- MnRhSb (F-43m, no. 216): r2SCAN average volume per atom 18.9 Å^3/atom; vs experiment: volume = 19.34 Å³/atom (diffraction)
- CsSnF3 (cesium trifluorostannate) (R3m, no. 160): r2SCAN D_calc 4.49 g/cm^3, energy above the convex hull of competing phases 57 meV per atom, E_coh 3.97 eV atom⁻¹
- TiCuGe (I4/mmm): r2SCAN formation energy per atom -0.47 eV atom⁻¹
- KGaTa4Te4 (Immm, no. 71): r2SCAN+rVV10 calculated bandgap energy 0.00 eV
- HfZnAlGe (Pmmm): r2SCAN average volume per atom 16.6 Å^3/atom
- Pd2ThS4 (I41/a, no. 88): G0W0 from r2SCAN (with r2SCAN's spin-orbit coupling added) calculated direct QP gap (G₀W₀+SOC) 1.55 eV, calculated energy difference between the lowest direct and fundamental quasiparticle gaps (G₀W₀ including spin–orbit coupling) 0.03 eV
- Mg4Ni3Pt9 (Pm-3m, no. 221): r2SCAN (remark: the magnetic order is undecided) net spin moment 0.21 μB/atom
- Li3YSb2 (P-3m1), (01-11) surface: r2SCAN+rVV10 surface energy σ 0.67 J/m2
- Nd2YMgO5Cl (P21/c): r2SCAN+rVV10 formation energy per atom -3.48 eV atom⁻¹
- LiCaLaWO6 (Pc, no. 7): r2SCAN net spin moment 0.00 μB/atom
- ThRu2P2 (Pnma, no. 62): r2SCAN+rVV10 bulk modulus B 204 GPa
- CaSnF6 (P-31c): HSE06 calculated Eg (direct) 8.08 eV